Simulation summary

compound	space group	measured	theory	volume [Å³/atom]
Ba2Sc8In2Si2O3	I4/mmm	-	r2SCAN	20.3
Zr$_5$In$_4$	I4/mmm, no. 139	-	r2SCAN	22.2
Nb$_4$S$_9$	R3m, no. 160	-	r²SCAN+rVV10	22.7
MgAs$_2$O$_6$	P4$_2$/mnm, no. 136	-	r2SCAN	9.4
FeAl	P4/mmm, no. 123	FeAl (Pm-3m): volume = 12.32 Å³/atom (diffraction)	r2SCAN	12.8
InGa$_3$Ge$_2$S$_2$	Pc, no. 7	-	r2SCAN	23.4
cubic NaTaO$_3$	Pm$\bar{3}$m, no. 221	volume = 12.15 Å³/atom (diffraction)	r2SCAN	12.3
Tl$_{12}$Ru$_{12}$O$_{41}$	P3m1, no. 156	-	r2SCAN	12.4
ordered Na$_{1.5}$Li$_{1.5}$Sb	P$\bar{4}$m2, no. 115	-	r²SCAN+rVV10	21.1
RbAgHfTe$_2$S	P2$_1$/m, no. 11	-	r²SCAN+rVV10	28.6
Sc7In3S12	Cm	-	r²SCAN+rVV10	22.7
GdZr$_3$N$_4$	Pm$\bar{3}$m, no. 221	-	r2SCAN	12.8